How well do first-principles methods describe Na4Ru(NO2)6·H2O (C2/c)?

Volume. Calculations give 11.74 Å³/atom with r²SCAN. Experiment gives 11.95 Å³/atom (293 K, diffraction).